With r2SCAN, we obtain for In5NP4 [R3m] a volume per atom of 23.6 Å³/atom.

Calculations on tetragonal BeZnSiGeAs4 [I-4] with HSE06 yield a volume per atom of 20.7 Å³/atom.

Calculations on rhombohedral ordered Sc0.4In0.6N [R3m] with PBEsol yield a volume per atom of 14.9 Å³/atom.

With vdW-DF3-opt2, we obtain for cubic strontium nitride hydride [Fd-3m] a volume per atom of 19.3 Å³/atom.

Calculations on tetragonal Ti5CN4 [I4/mmm] with PBEsol yield a volume per atom of 9.4 Å³/atom.

With HSE06, we obtain for tetragonal CsLiCdTe2 (cesium lithium cadmium telluride) [I-4m2] a volume per atom of 34.6 Å³/atom.

With HSE06, we obtain for PtZn [Pmmn] a volume per atom of 14.6 Å³/atom. In the lab, PtZn (P4/mmm) shows a volume of 14.40 Å³/atom (diffraction).

With PBEsol, we obtain for monoclinic aluminum selenide [Cm] (remark: doubtful: it relaxed to a cell whose proportions differ from the given one's by over 8%) a volume per atom of 24.6 Å³/atom. Measurements on Al2Se3 (Cc) find a volume of 24.63 Å³/atom (diffraction).

Calculations on monoclinic ordered FeTe0.5Se0.5S [Pm] with r2SCAN yield a volume per atom of 16.4 Å³/atom.

With PBEsol, we obtain for rhombohedral SrBiO3 (strontium bismuth oxide) [R-3] a volume per atom of 15.6 Å³/atom. Measurements on SrBiO3 (P21/c) find a volume of 15.38 Å³/atom (diffraction).

Calculations on monoclinic Hf2TeSH2Br2 [Pm] with r²SCAN+D3(BJ) yield a volume per atom of 19.5 Å³/atom.

With N12-SX, we obtain for PbCdSn2Te2Se2 [Pmmm] a volume per atom of 29.2 Å³/atom.

With PBEsol, we obtain for monoclinic Pd5Au7 intermetallic [C2/m] a volume per atom of 16.0 Å³/atom.

Calculations on BaAuBiSe3 [P21/m] with PET-MAD-S 1.6 (machine-learned potential) yield a volume per atom of 29.6 Å³/atom.

With rVV10, we obtain for triclinic CoNiPt2Se8 (cobalt nickel platinum selenide) [P1] a volume per atom of 20.3 Å³/atom.

With PBEsol, we obtain for NiCu8Ga6 [R-3] a volume per atom of 13.5 Å³/atom.

Calculations on orthorhombic Ba4MnCuSi6 (barium manganese copper silicide) [Fmm2] with HSE06 (remark: not the ground state) yield a volume per atom of 26.1 Å³/atom.

Calculations on orthorhombic NaMg2AlSe2S2 [Fmm2] with WC yield a volume per atom of 24.5 Å³/atom.

With PET-OMat-S (machine-learned potential), we obtain for monoclinic Ta3TiCu6Ga2 intermetallic [Cm] a volume per atom of 14.6 Å³/atom.

Calculations on orthorhombic ordered Cd0.5Zn0.5SnSb2 [Ama2] with r2SCAN yield a volume per atom of 33.4 Å³/atom.

With r2SCAN, we obtain for Mg5La4Y [P4/mmm] a volume per atom of 30.8 Å³/atom.

With r²SCAN+D3(BJ), we obtain for Ti2Pt2S6TeSe [P1] a volume per atom of 20.2 Å³/atom.

Calculations on HfTiO4 [P2/c] with PBEsol (remark: doubtful: the cells may differ in a second way, such as a distortion that only some of them made, so their differences needn't come from the stated change) yield a volume per atom of 10.8 Å³/atom.

With r²SCAN+rVV10, we obtain for orthorhombic PbGe2Se3 [Cmcm] a volume per atom of 24.6 Å³/atom.